Q: What does r2SCAN+D4 give for Cs2CuCl4 (space group Pnma)?
A: The B0 is 15 GPa.
In the lab, it shows a bulk modulus of 15 GPa.

Task: estimate the OFR2 result for cubic Laves phase Rh2Ho.
Answer: unit-cell parameter a 7.426 Å
Experiment gives it a = 7.425 Å (diffraction).